Q: What does LDA+U give for FeBi2ScO6 (R3) (biaxial ε_∥ = +1.5%, (0001) plane) (remark: not the ground state)?
A: The magnetic moment is 0.50 μB per atom.

Q: What does PBE give for Ni4GeSi (P-6m2) (P = 7.5 GPa)?
A: The density of states within about 0.2 eV of the Fermi level is 0.555 states/eV per atom.

Q: What does vdW-DF-C09 give for Al2GeO4F2 (Pnma) (remark: doubtful: it includes the strain energy of another functional's geometry)?
A: The formation energy is -2.86 eV per atom.

Q: What does PBE+D3(BJ) give for Al2PAs (R3m)?
A: The electron effective mass is 0.32 electron masses.

Q: What does r²SCAN+D3(BJ) give for GaBNAs (P-6m2) (P = 1 GPa)?
A: The lattice constant a is 3.261 Å, the lattice constant c is 7.254 Å, the density is 4.213 g/cm³, the mean distance to the nearest neighbour is 1.882 Å, the shortest distance from B to its first shell of neighbours is 1.882 Å and the longest distance from B to its first shell of neighbours is 1.882 Å.

Task: estimate the PBEsol result for VMoS2Se2 (P3m1).
Answer: density of states within about 0.2 eV of the Fermi level 0.439 states/eV per atom, spin polarisation near the Fermi level -21.84 % and largest spin moment on one atom 0.395 μB

Task: estimate the r²SCAN result for TiZrO4 (Pmmm) (-1% axial strain in the [001] direction).
Answer: hole mass (harmonic mean over directions) 2.125 m_e, energy relative to the unstrained cell 1.573 meV/atom and uniaxial stress, positive in tension -3.984 GPa

Q: What does PBE+D3(BJ) give for GaIn3Te2Se2 (P3m1)?
A: The volume is 31.1 Å³ per atom.

Q: What does LDA give for PbSnCs2I6 (P4/mmm)?
A: The hole mass (harmonic mean over directions) is 0.062 m_e.

Q: What does PBEsol give for HfNiLa2O6 (P4/mmm)?
A: The density of states within about 0.2 eV of the Fermi level is 0.170 states/eV per atom and the spin polarisation near the Fermi level is 11.90 %.

Q: What does PBEsol give for InScZnO4 (R3m) (+3% uniaxial strain along [1-100], other dimensions held)?
A: The mean distance to the nearest neighbour is 2.046 Å, the shortest distance from Zn to its first shell of neighbours is 1.981 Å and the longest distance from Zn to its first shell of neighbours is 2.069 Å.

Q: What does r²SCAN give for Zr3HfSe8 (P-4m2) (P = 1 GPa)?
A: The volume is 23.7 Å³ per atom.

Task: estimate the LDA result for WBiI (P-6m2) (at 4 GPa).
Answer: density of states within about 0.2 eV of the Fermi level 0.872 states/eV per atom

Task: estimate the PBE0 result for cubic diamond (C).
Answer: calculated smallest direct gap 7.721 eV
In the lab, C (Fd-3m) shows a smallest direct gap of 7.3 eV (ultraviolet reflectance with Kramers-Kronig analysis).

Q: What does PBE+U give for MnAgRb2F6 (Fm-3m)?
A: The magnetic moment is 0.40 μB per atom.

Q: What does PBEsol give for Hg6ZnMgSeSTe6 (R3m) (ε_biax = +1.5% in the (0001) plane, all other strains zero) (remark: doubtful: the gap is so narrow that the bands may be crossed or inverted)?
A: The calculated band gap is 0.04 eV.

Task: estimate the PBEsol result for Ag2S (Cmcm) (biaxial ε_∥ = -2.4%, (001) plane).
Answer: volume 19.2 Å³ per atom
Measurements on unstrained Ag2S (P21/c) find a volume of 18.90 Å³/atom (diffraction).

Task: estimate the PBEsol result for PbSiC2 (R3m).
Answer: calculated smallest direct gap 0.809 eV

Task: estimate the PBE result for AlSn (P-6m2).
Answer: elastic Debye temperature 217.0 K

Q: What does PBE+D3(BJ) give for AgGaSSe (Pm) (-2.25% biaxial strain in the (010) plane, other dimensions held)?
A: The calculated band gap is 0.00 eV.
In experiments on AgGaSSe (alloy, I-42d), the band gap is 2.33 eV (nanostructure, UV-vis absorption edge extrapolation).

Q: What does PW91 give for GeSi5N8 (Pm)?
A: The hole mass (harmonic mean over directions) is 1.103 m_e.

Q: What does PBE give for Tl3CdNa4 (P-4m2)?
A: The volume is 27.3 Å³ per atom.

Task: estimate the LDA result for L10 MnPt (+1.5% [100]/[001] shear strain).
Answer: magnetic moment 0.00 μB per atom

Task: estimate the PET-OMat-S (machine-learned potential) result for Sn2Zn2Se3Te (Pmmm) (remark: without LO-TO splitting).
Answer: highest zone-center phonon 135 cm⁻¹